{"formula": "LiCo2Se2", "sg": "Cmcm, orthorhombic", "xc": "r2SCAN", "volume [Å³/atom]": 17.9}
{"formula": "Sc3Te", "sg": "Pm-3m, cubic", "xc": "PBE", "volume [Å³/atom]": 22.7}
{"formula": "PbClF", "sg": "Fddd, orthorhombic", "xc": "HSE06", "volume [Å³/atom]": 25.2, "measured": "PbClF (P4/nmm): volume 20.40 Å³/atom (diffraction)"}
{"formula": "Ca2NF", "sg": "R-3m, rhombohedral", "xc": "r2SCAN", "volume [Å³/atom]": 15.3}
{"formula": "Li2Mn3CrO8", "sg": "C2/m", "xc": "r2SCAN", "volume [Å³/atom]": 9.9}
{"formula": "LiFe3O5", "sg": "P2_1, monoclinic", "xc": "r²SCAN+U", "volume [Å³/atom]": 13.6}
{"formula": "Ra2MgSi2O7", "sg": "P-42_1m, tetragonal", "xc": "r2SCAN", "volume [Å³/atom]": 16.0}
{"formula": "AuInCl4", "sg": "P21/c", "xc": "r2SCAN", "volume [Å³/atom]": 28.0}